Task: estimate the GGA-PBE result for a Sn(Pd) center (site 4 of 4) in Ba2Pd7Hg3O14 in C2/m (1 of 7 replaced).
Answer: energy of substitution -1.00 eV

Task: estimate the BLYP result for C54 TiSi2 in Fddd.
Answer: density of states within about 0.2 eV of the Fermi energy 0.380 states/eV per atom

Task: estimate the LDA result for the (111) surface of Cu2O in Pn-3m (7.2 Å film).
Answer: computed direct band gap 0.683 eV
When bulk Cu2O (cuprite, Pn-3m) is measured, the band gap is 2.06 eV.

Q: What does HSE06@PBE give for the (11-20) surface of BaGeF6 in R-3m (3.7 Å film)?
A: The E_vac − E_CBM is 2.47 eV.

Task: estimate the GGA-PBEsol result for a Se(F) center in rutile manganese(II) fluoride (1 of 16 replaced).
Answer: computed occupied-unoccupied gap 0.000 eV

Q: What does LDA give for SnPb2Ge3(100) surface in I-4m2 (4.5 Å slab)?
A: The E_vac − E_CBM is 4.18 eV.

Task: estimate the rVV10 result for InSbSe3 in R3m.
Answer: computed E_gap 0.38 eV
As measured, InSbSe3 (Pnma) has a band gap of 0.92 eV (optical measurement).

Task: estimate the GGA-PBEsol result for PbHfS3(010) surface in Pnma (7.6 Å slab).
Answer: computed direct band gap 1.935 eV

Q: What does MACE-MPA-0 (machine-learned potential) give for a Pb(Al) center (site 1 of 3) in InAlN2 in Cm (1 of 9 replaced)?
A: The energy of substitution is 4.68 eV.

Task: estimate the PBE+D3(BJ) result for CsKBr2(11-20) surface in P-3m1 (7.1 Å slab).
Answer: E_vac − E_CBM 1.56 eV

Q: What does GGA-PBE give for WMoN2(11-20) surface in P3m1 (7.3 Å slab)?
A: The work function Φ is 4.00 eV.

Task: estimate the LDA result for a Br(Se) center (next to 3 Zr) in ZrTiS2Se2 in P3m1 (doped at 1 in 8, biaxially strained by -3% in the (0001) plane).
Answer: computed occupied-unoccupied gap 0.000 eV

Q: What does PET-OMat-S (machine-learned potential) give for Fe2PtPd in P4/mmm?
A: The cell volume per atom is 13.9 Å³/atom.

Task: estimate the GGA-PBE result for MoCoNiSi3 in R3m (remark: doubtful: it includes the strain energy of another functional's geometry).
Answer: formation energy -0.22 eV atom⁻¹

Task: estimate the GGA-PBE result for KYS2 in R-3m.
Answer: formation energy -1.90 eV atom⁻¹

Q: What does GGA-PBE give for InGaPAs in C222 (-2.4% biaxial strain in the (110) plane, indexed on the ordered cell)?
A: The cell parameter a is 5.696 Å, the lattice constant b is 5.966 Å and the length of lattice vector c is 11.46 Å.